First-principles data

Task: estimate the PBE+D3 result for an ordered HgS0.2Te0.8(100) slab (Imm2) (9.1 Å thick) (remark: doubtful: it includes the strain energy of another functional's geometry).
Answer: specific surface energy 0.31 J/m2

Q: What does vdW-DF-cx give for O on the N site (ON) (next to 2 In and 4 Sc) in YSc2InN4 (P4/mmm) (1 out of 16) (remark: doubtful)?
A: The net spin magnetisation per cell is 0.185 μB and the largest local magnetic moment (spin contribution) is 0.018 μB.

Q: What does DFT-PBEsol give for neutral antisite Co on the Si sublattice (CoSi) in fluorite-type cobalt disilicide (Fm-3m) (Co-rich limit, 24-atom supercell)?
A: The energy of formation is 0.40 eV.

Q: What does DFT (LDA) give for HfWC2 (P-6m2)?
A: The mean atomic volume is 11.1 Å³ per atom.

Task: estimate the DFT-PBE result for the (0001) surface of C40 TaSi2 (P6422) (4.4 Å film).
Answer: vacuum work function 4.34 eV
Experiment gives TaSi2 (P6222) a work function of 4.71 eV (298 K).

Q: What does DFT-PBEsol give for N substituting for O (next to 3 Ga) in GaAlO3 (Cm) (16.7% N)?
A: The length of lattice vector a is 12.15 angstrom, the b-axis lattice constant is 3.005 angstrom, the cell parameter along the c axis is 5.745 angstrom, the avg. dopant–NN distance (3 neighbors) is 1.905 angstrom and the volumetric strain based on volume per atom is 2.377 %.

Q: What does PET-OMat-S (machine-learned potential) give for a neutral Se-on-Te antisite in MoSeTe (P-6m2) (24-atom cell, from the pure elements) (remark: doubtful: it includes the strain energy of another functional's geometry)?
A: The energy of formation is -0.73 eV.

Q: What does MACE-MPA-0 (machine-learned potential) give for bcc thallium metal?
A: The G_VRH is 2.82 GPa, the Young's modulus (Voigt–Reuss–Hill average) is 8.09 GPa, the C11 is 22.06 GPa, the C12 is 20.18 GPa, the C44 is 5.64 GPa and the Poisson's ratio νH in the Hill approximation is 0.435.
In the lab, Tl (Im-3m) shows a C11 of 43 GPa (at 523 K, by inelastic neutron scattering), a C12 of 39 GPa (at 523 K, by inelastic neutron scattering) and a C44 of 12 GPa (at 523 K, by inelastic neutron scattering). In the lab, Tl (hcp, P63/mmc) shows a Poisson's ratio of 0.454. In the lab, Tl (hexagonal, P63/mmc) shows a shear modulus of 2.8 GPa and a Young's modulus of 8.1 GPa.

Task: estimate the DFT-HSE06 result for ScYAlN3 (Cc).
Answer: theoretical energy gap 3.41 eV

Q: What does DFT-PBEsol give for the neutral Zn vacancy (VZn) in ordered Mg0.5Zn0.5Se (P3m1) (36-atom simulation cell, with respect to the elemental phases)?
A: The energy of formation is 3.64 eV.

Task: estimate the DFT-PBE result for Hf2TiN3 (P2/m).
Answer: D(E) averaged from about 0.4 eV below to about 0.4 eV above EF 0.376 states/eV per atom

Task: estimate the DFT-PBE result for Ni substituting for Sn in cubic SrSnO3 (Pm-3m) (1 in 8).
Answer: ΔE_sub 3.72 eV

Task: estimate the GFN1-xTB (tight binding) result for ordered Sn0.25Si0.25Ge0.5 (P-4m2).
Answer: excess enthalpy over a mechanical mixture of F-43m SiGe and F-43m SnGe -32.07 meV per atom

Q: What does DFT-PBEsol give for a CoFe(100) slab (Cmmm) (9.7 Å thick)?
A: The D(E) averaged from about 0.2 eV below to about 0.2 eV above EF is 1.030 states/eV per atom, the spin polarization around the Fermi energy is -68.73 % and the largest local magnetic moment (spin contribution) is 2.914 μB.

Q: What does HSE06@PBE give for a corundum-type indium(III) oxide(0001) slab (14.6 Å thick)?
A: The ionization potential is 7.57 eV.
Measurements on In2O3 (Ia-3) find an ionisation energy of 8.15 eV.

Q: What does optB88-vdW give for ordered TaAs0.5P0.5 (Pc)?
A: The excess enthalpy over a mechanical mixture of I41md TaAs and I41md TaP is 19.35 meV per atom.

Q: What does DFT-PBE give for La4O4TeSe (P2/m)?
A: The theoretical energy gap is 1.72 eV.

Task: estimate the DFT-PBE result for Na3SbSe2S2 (Fmm2).
Answer: mean atomic volume 25.9 Å³ per atom

Q: What does RPBE give for a neutral Se-on-S antisite in Ga4TeSe2S (P3m1) (32-atom cell, from the pure elements) (remark: doubtful: it includes the strain energy of another functional's geometry)?
A: The energy of formation is 0.13 eV.

Task: estimate the DFT-PBEsol result for Ga on the Si site (GaSi) (next to 4 Si) in ordered Si0.5Ge0.5 (P-3m1) (1-in-16 doping, with -1.2% equibiaxial strain parallel to (0001)).
Answer: theoretical energy gap between occupied and unoccupied states 0.000 eV

Q: What does PET-OMat-S (machine-learned potential) give for ordered W0.5Mo0.5Si2 (P2)?
A: The bulk modulus B0 is 205 GPa.

Task: estimate the DFT-PBEsol result for the neutral C vacancy (VC) (next to 3 Hf and 3 Ta) in Hf2Ta3C5 (C2/m) (30 atoms/cell).
Answer: average outward displacement of the defect's nearest neighbors 0.078 angstrom and displacement d_max of the most displaced host atom 0.101 angstrom

Q: What does optB88-vdW give for an AgAl(11-20) slab (R-3m) (8.9 Å thick) (remark: doubtful: it includes the strain energy of another functional's geometry)?
A: The specific surface energy is 0.93 J/m2.

Q: What does LAK give for the (11-20) surface of RbYS2 (R-3m) (6.1 Å film)?
A: The theoretical smallest valence-to-conduction band gap at the same k-point is 2.272 eV.